r2SCAN+D3(BJ) run on Na4SeSO8 in F222, -3.6% uniaxial strain along [100], other dimensions held finished: m_e* = 0.65 m_e
MACE-MPA-0 (machine-learned potential) run on Ba2ZrRuO6 in P4/mmm finished: volume = 14.5 Å^3/atom
PET-MAD-S 1.6 (machine-learned potential) run on NbW3CN3 in P3m1 (remark: without LO-TO splitting) finished: highest phonon wavenumber at q = 0 (without LO–TO splitting) = 651 cm-1
r2SCAN run on TaNbSe5 in Cmcm, at 3 GPa finished: DOS near E_F (about ±0.4 eV) = 0.438 states/eV per atom
r2SCAN run on ordered Zr0.25Ti0.75Si0.5Ge0.5 in Pmm2 finished: DOS near E_F (about ±0.2 eV) = 0.437 states/eV per atom
PBEsol run on AuZn2 in I4/mmm, +0.75% uniaxial strain along [110] finished: lowest optical phonon frequency at Γ (imaginary shown as negative) = 110.2 cm-1
PBEsol run on Ti4Al2CN in P-3m1, at 2.5 GPa finished: volume change = -1.558 %
PBEsol run on BaSnTi2O6 in P4/mmm finished: volume = 12.3 Å^3/atom
PBE+D3 run on 2H-gallium monosulfide, +4.5% biaxial strain in the (0001) plane (remark: without LO-TO splitting) finished: highest phonon wavenumber at q = 0 (without LO–TO splitting) = 333 cm-1; vs experiment: unstrained GaS (β, P63/mmc): highest zone-centre phonon 357.6 cm⁻¹ (298 K, A1g mode, Raman)
PET-OMat-S (machine-learned potential) run on PbSi3C2Ge2 in Amm2 finished: formation energy per atom = 0.50 eV/atom
PET-OMat-S (machine-learned potential) run on hexagonal molybdenum monophosphide, +2.4% uniaxial strain along [11-20] finished: volume = 14.7 Å^3/atom; vs experiment: unstrained MoP (P-6m2): volume 14.35 Å³/atom (diffraction)
rev-vdW-DF2 run on Al2B4N5P in Cm, -0.8% biaxial strain in the (001) plane finished: longest P bond length in the first coordination shell = 1.959 Å, perpendicular strain ε_⊥ along the (001) normal = 1.990 %
PBEsol run on Cu2GaAlO4 in P-3m1, on the lattice of Cu2InAlO4 finished: m_e* = 0.48 m_e
PET-MAD-S 1.6 (machine-learned potential) run on HfNb in Cm finished: compression modulus = 104 GPa
PBEsol run on B3P2As in Imm2 (remark: doubtful) finished: m_e* = 0.31 m_e
r2SCAN run on HfZrNbN3 in P3m1 finished: volume = 11.4 Å^3/atom